Calculated properties

Within HISS, CdSnGeO5 in C2/c is found to have a calculated minimum direct band gap of 4.782 eV. MgAl2Se4 in P-42m, tetragonal was studied in r²SCAN+D4, where its calculated minimum direct band gap equals 2.887 eV. wurtzite boron monophosphide in P6_3mc, hexagonal (uniaxial strain ε = +0.8% along [0001]) was studied in rSCAN, where its calculated minimum direct band gap equals 2.960 eV. Measurements on BP (F-43m) find a smallest direct gap of 4.25 eV (film, photo- and electroreflectance). Within WC, lithium metagermanate in Cmc2_1, orthorhombic (lattice parameters set to Li2SiO3 values) is found to have a calculated minimum direct band gap of 3.996 eV. When unstrained Li2GeO3 (Cmc21) is measured, the optical gap is 6.0 eV. Within HSE12s, Cs2TiBr4Cl2 in I4/mmm, tetragonal (lattice parameters set to Rb2TiBr4Cl2 values) is found to have a calculated minimum direct band gap of 2.852 eV. Within HSE12s, rhombohedral KNbO3 in R3m (+2% biaxial strain in the (11-20) plane, other dimensions held) is found to have a calculated minimum direct band gap of 5.099 eV. MgZn2O3 in Immm, orthorhombic was studied in optB86b-vdW, where its calculated minimum direct band gap equals 2.360 eV. Experiment gives MgZn2O3 (alloy, P63mc) a band gap of 3.99 eV (film, optical transmission). Sr2InSbO6 in C2/m, monoclinic was studied in DD-RSH-CAM+SOC, where its calculated minimum direct band gap equals 5.090 eV. Measurements on Sr2InSbO6 (P21/c) find a band gap of 4.2 eV (powder, diffuse reflectance).